| compound | space group | system | method | result | lab value |
|---|---|---|---|---|---|
| PtPbBi | P213 | - | r2SCAN meta-GGA | ΔEf -0.20 eV atom⁻¹ | - |
| RbTcN₂ (rubidium technetium nitride) | I4̄2d | - | a test of r2SCAN+rVV10's magnetic order (no splitting calculated) | HSE06 mean altermagnetic band splitting 0.000 eV | - |
| Mg₄ZnSnSb₂ (magnesium zinc tin antimonide) | R3m | - | HSE06 hybrid DFT | calculated electronic band gap 0.00 eV | - |
| Cs₂NaInBr₆ (cesium sodium indium bromide) | Fm3̄m | - | r2SCAN meta-GGA | atomic volume 34.9 Å3/atom | - |
| V2C | Pbcn | - | r2SCAN meta-GGA | crystal density 5.84 g/cc; energy relative to competing phases 9 meV per atom; cohesive energy Ec 6.22 eV atom⁻¹; DOS at the Fermi level 0.46 per eV per atom | V2C (phase not stated): density = 5.75 g/cm³ (X-ray) |
| Rb₂SF₆ | Pc | - | diffusion Monte Carlo on cohesion (with LDA's fixed nodes, against r2SCAN) | DMC correction to the cohesive energy -0.15 eV atom⁻¹ | - |
| rock-salt NaCl | Fm-3m | start: r²SCAN | G0W0 from r2SCAN | lowest direct r2SCAN+G0W0 bandgap 8.71 eV; minimum direct gap minus fundamental gap from G0W0 on top of r2SCAN 0.00 eV | band gap = 8.77 eV (direct) |
| bonacinaite (ScAsO₄·2H₂O) | - | - | r2SCAN+rVV10 | atomic volume 10.8 Å3/atom | - |
| KInP₂ (potassium indium phosphide) | P2₁ | - | r2SCAN+rVV10 | compression modulus 33 GPa | - |
| Sc3NiAl3Si2 | P-62m | - | r2SCAN meta-GGA | atomic volume 16.4 Å3/atom | - |
| α-lithium gallium oxide | - | - | r2SCAN meta-GGA | atomic volume 8.8 Å3/atom | LiGaO2 (Pna21): volume = 10.75 Å³/atom (diffraction) |
| potassium trifluorochromate(II) (KCrF₃) | P3₁21 | - | DFT (PBE) | crystal density 3.25 g/cc; energy relative to competing phases 119 meV per atom; cohesive energy Ec 4.17 eV atom⁻¹ | - |